{"compound": "ZrPbP2O8", "space_group": "C2/m", "system": "on the lattice of BaZrP2O8", "method": "HSE", "average nearest-neighbour interatomic distance [Å]": 1.672, "mean distance d_avg of the 6 nearest atoms from the Pb site [Å]": 2.791}
{"compound": "IrCsS2", "space_group": "P63/mmc", "method": "BEEF-vdW", "elastic stiffness c13 [GPa]": 34.32, "elastic stiffness c33 [GPa]": 91.38, "elastic stiffness c44 [GPa]": 31.54, "ν (Hill average)": 0.254, "longitudinal sound velocity v_l (polycrystalline) [km s⁻¹]": 4.090, "aggregate shear-wave velocity V_S [km s⁻¹]": 2.349}
{"compound": "SnCoIrMn", "space_group": "F-43m", "system": "+2% uniaxial strain along [110]", "method": "GGA-PBEsol", "atomic volume [Å^3/atom]": 14.3}
{"compound": "InSbTe2", "space_group": "C2/m", "system": "at 1 GPa", "method": "r²SCAN", "atomic volume [Å^3/atom]": 36.4}
{"compound": "LaFCl2", "space_group": "R3m", "system": "+1% uniaxial strain along [1-100]", "method": "PET-MAD-S 1.6+D3(BJ) (machine-learned potential)", "atomic volume [Å^3/atom]": 23.3}
{"compound": "Ta2RuSi2", "space_group": "P4/mbm", "method": "PET-OMat-S (machine-learned potential)", "bulk modulus B_0 [GPa]": 220}
{"compound": "LaPdCuCd", "space_group": "R3m", "method": "PET-OMat-S (machine-learned potential)", "remark": "without LO-TO splitting", "maximum zone-center phonon frequency (no LO-TO splitting) [cm^-1]": 162}
{"compound": "Nb4Ti", "space_group": "I4/m", "method": "optPBE-vdW", "density of states N(E) averaged over approximately E_F ± 0.2 eV [states/eV per atom]": 1.627}
{"compound": "Ca4N2ClI", "space_group": "R-3m", "method": "HSE", "calculated E_gap [eV]": 3.40}
{"compound": "TaCrSr2O6", "space_group": "P4/mbm", "method": "r2SCANh", "remark": "not the ground state", "net spin moment [Bohr magnetons per atom]": 0.30}
{"compound": "Ta3TiC2Pb2", "space_group": "P3m1", "method": "r2SCAN+SOC", "heat of formation [eV/atom]": -0.39}
{"compound": "Pd2Ni2Co", "space_group": "I4/mmm", "method": "optPBE-vdW", "net spin moment [Bohr magnetons per atom]": 0.70}
{"compound": "Mg2Ni3Si", "space_group": "R-3m", "system": "-1% uniaxial strain along [0001]", "method": "MS2", "calculated E_gap [eV]": 0.00}
{"compound": "Zn2Sn4S3Se3", "space_group": "C2/m", "method": "r²SCAN", "lattice constant a [Å]": 20.80, "b-axis length [Å]": 3.929, "unit cell dimension c [Å]": 7.293, "volumetric mass density [g/cm³]": 5.523, "average nearest-neighbour interatomic distance [Å]": 2.716, "∠(a, c) of the conventional cell [degrees]": 108.7}
{"compound": "Zn4RhIrMg2", "space_group": "Amm2", "method": "r²SCAN", "calculated E_gap [eV]": 0.00}
{"compound": "scheelite-type MoBaO4", "system": "-3% uniaxial strain along [100]", "method": "r²SCAN", "atomic volume [Å^3/atom]": 16.6, "expt.": "unstrained MoBaO4 (I41/a): volume = 16.67 Å³/atom (298 K, diffraction)"}
{"compound": "Pd7PbAs2", "space_group": "I4/mmm", "method": "PET-OMat-S (machine-learned potential)", "bulk modulus B_0 [GPa]": 127}
{"compound": "IrFeNb2", "space_group": "P4/mmm", "method": "MACE-MPA-0 (machine-learned potential)", "elastic stiffness c44 [GPa]": 42.68, "ν (Hill average)": 0.412, "longitudinal sound velocity v_l (polycrystalline) [km s⁻¹]": 4.349, "aggregate shear-wave velocity V_S [km s⁻¹]": 1.679, "Debye temperature from elastic constants [K]": 227.2}
{"compound": "WO3", "space_group": "P-421m", "method": "HSE06@PBE", "calculated minimum vertical band gap [eV]": 2.697, "expt.": "WO3 (P21/c): smallest direct gap = 3.5 eV (direct optical gap, photoelectrochemical)"}
{"compound": "AlGa4InN6", "space_group": "P3", "system": "-1.5% uniaxial strain along [0001], other dimensions held", "method": "r²SCAN", "median ħω of optical transitions [eV]": 8.082, "total energy per atom referenced to zero strain [meV per atom]": 3.352, "longitudinal stress in uniaxial tension (+) or compression (−) [GPa]": -5.494}
{"compound": "Ni2PtCo3Fe2", "space_group": "Pmm2", "method": "OFR2", "remark": "doubtful: it includes the strain energy of another functional's geometry", "heat of formation [eV/atom]": -0.06}
{"compound": "Rh2CrAg", "space_group": "P4/mmm", "system": "on the lattice of MgCrRh2", "method": "PBEsol+DMFT", "long-time d-shell moment in the paramagnet (maximum over sites) [Bohr magnetons]": 2.245, "largest instantaneous d-electron local moment [Bohr magnetons]": 2.856}
{"compound": "Y4Si2SeS", "space_group": "R3m", "method": "TASK", "density of states N(E) averaged over approximately E_F ± 0.4 eV [states/eV per atom]": 0.177}
{"compound": "Sr2NiAg", "space_group": "P63/mmc", "method": "MACE-MPA-0 (machine-learned potential)", "atomic volume [Å^3/atom]": 33.7}